First-principles data

## half-Heusler CuMgBi (F-43m), at 3 GPa
r2SCAN meta-GGA results
atomic volume: 20.5 Å³ per atom

## CrRh4CuGa2 (P4/mmm), at 7.5 GPa
HSE06 hybrid DFT results
atomic volume: 12.9 Å³ per atom

## Nb3Ru4Mo (P4/mmm, #123)
PET-OMat-S (machine-learned potential) results
atomic volume: 15.9 Å³ per atom

## Li3VS3Se (R3m, #160)
AM05 results
atomic volume: 27.4 Å³ per atom

## ordered AlP0.25As0.5Sb0.25 (P-4m2, #115)
r2SCAN+D3(BJ) results
atomic volume: 23.4 Å³ per atom

## ZrGaSe (P4/nmm, #129)
PET-OMat-S (machine-learned potential) results
atomic volume: 19.5 Å³ per atom

## VPd (Pmma, #51), +1.5% uniaxial strain along [100]
GGA-PBEsol results
atomic volume: 13.7 Å³ per atom

## TaTiRh4Al6 (I4/mmm, #139)
MACE-MPA-0 (machine-learned potential) results
atomic volume: 14.5 Å³ per atom

## Cd3SnS4 (P4/mmm, #123)
DFT-LDA results
atomic volume: 19.9 Å³ per atom

## Ta4Nb3 (P6/mmm, #191), -3.6% biaxial strain in the (0001) plane
MACE-MPA-0 (machine-learned potential) results
atomic volume: 18.1 Å³ per atom

## Cs2Al2As2S (C2/m, #12)
PET-OMat-S (machine-learned potential) results
atomic volume: 30.6 Å³ per atom

## PbGe2Si3N8 (R-3m, #166)
DFT-LDA results
atomic volume: 9.7 Å³ per atom

## magnesium thioaluminate (MgAl2S4) (P-42m, #111)
PBEsol+D3(BJ) results
atomic volume: 20.8 Å³ per atom
expt.: MgAl2S4 (Pnma): volume = 19.10 Å³/atom (diffraction)

## ordered Ta0.5Nb0.5Zn (P4/mmm, #123)
r2SCAN meta-GGA results
atomic volume: 15.8 Å³ per atom

## CaAlSnGe2 (Cm, #8)
PET-MAD-S 1.6 (machine-learned potential) results
remark: doubtful
atomic volume: 24.1 Å³ per atom

## InAl2PAs2 (Imm2)
r2SCAN meta-GGA results
atomic volume: 23.7 Å³ per atom

## YAgGe (P63mc)
DFT-LDA results
atomic volume: 19.7 Å³ per atom

## Ba2LaSbO6 (Fm-3m, #225)
OFR2 results
atomic volume: 16.1 Å³ per atom

## BaCuSn3 (I4mm, #107), -0.5% biaxial strain in the (100) plane
optB88-vdW results
atomic volume: 27.9 Å³ per atom

## Rb3Al2GaBi3H3 (R3, #146)
DFT-LDA results
atomic volume: 25.9 Å³ per atom

## ordered In0.5Al0.5N (I-42d, #122)
BEEF-vdW results
atomic volume: 13.1 Å³ per atom

## Zn3TaVO8 (Cmc2_1, #36)
r2SCAN+D3(BJ)-ATM results
atomic volume: 11.5 Å³ per atom

## WC-type zirconium monotelluride, -0.75% uniaxial strain along [11-20]
CHGNet 0.3.0 (machine-learned potential) results
remark: doubtful: it relaxed to a cell whose proportions differ from the given one's by over 8%
atomic volume: 24.3 Å³ per atom
expt.: unstrained ZrTe (P-6m2): volume = 23.68 Å³/atom (diffraction)

## double perovskite strontium aluminum tantalate (Fm-3m, #225), -2.4% uniaxial strain along [001]
PET-OMat-S (machine-learned potential) results
atomic volume: 12.0 Å³ per atom

## BaNiO2 (Cmcm, #63)
DFT-LDA results
atomic volume: 14.8 Å³ per atom
expt.: volume = 15.66 Å³/atom (diffraction)

## ordered Zr1.5Ti0.5InC (P3m1, #156)
GGA-PBEsol results
atomic volume: 17.1 Å³ per atom

## Mg2AuGaSe4 (I-42m), at 4 GPa
MS1 results
atomic volume: 23.8 Å³ per atom

## CsCaP (P4/nmm, #129)
MS-PBEl results
atomic volume: 36.6 Å³ per atom

## ordered Cd0.25Hg0.5Zn0.25Te (P-4m2, #115)
PET-OMat-S (machine-learned potential) results
atomic volume: 34.8 Å³ per atom

## ordered In0.4Ga0.2Al0.4Sb (R3m, #160), at 2 GPa
PET-OMat-S (machine-learned potential) results
atomic volume: 31.3 Å³ per atom

## thortveitite-type indium disilicate
r2SCAN meta-GGA results
atomic volume: 12.0 Å³ per atom
expt.: volume = 11.89 Å³/atom (300 K, diffraction)

## NbVN (P4/nmm, #129)
r2SCAN+SOC results
atomic volume: 11.6 Å³ per atom